DFT results

formula; symmetry; system; lab value; method; remark; static dielectric constant
CdZnS2; P-4m2; -0.8% biaxial strain in the (110) plane; -; DFT-PBEsol; -; 9.5
trigonal scandium gallium aluminum nitride ScGaAlN3; P3m1; +1.8% shear strain between [0001] and [11-20]; -; DFT-PBEsol; -; 39.1
Sc2InGaO6; R3; -; -; DFT-PBEsol; -; 17.3
high-temperature La2O6W; -; -2.25% biaxial strain in the (001) plane; -; DFT-r2SCAN; -; 21.2
La2Hf2O7; P21; on the lattice of La2Ti2O7; La2Hf2O7 (amorphous): static permittivity 18 (approximate, MBD film on Si); DFT-PBEsol; -; 23.1
wurtzite ZnS; P63mc; started as wurtzite; ZnS (F-43m): static permittivity 8.9 (300 K, oscillator fit to infrared reflectivity); DFT-r2SCAN; -; 8.4
orthorhombic sodium uranium oxide Na2UO4; Pbam; +4.5% shear strain between [010] and [100]; -; DFT-r2SCAN; -; 10.3
hexagonal ordered Ba0.5Sr0.5O; P-6m2; -1% uniaxial strain along [11-20]; -; DFT-PBEsol; -; 18.4
InYAl2N4; P3m1; -3% biaxial strain in the (0001) plane; -; DFT-PBEsol; doubtful; 11.6
B1 FRb; -; -; static permittivity 6.48 (NaCl type); DFT-PBEsol; -; 7.0
tetragonal tin hafnium oxide Sn2HfO4; P42/mbc; -; -; r²SCAN+D3(BJ)-ATM; -; 15.7
K2TeO4; I4/mmm; -; -; DFT-PBEsol; -; 13.4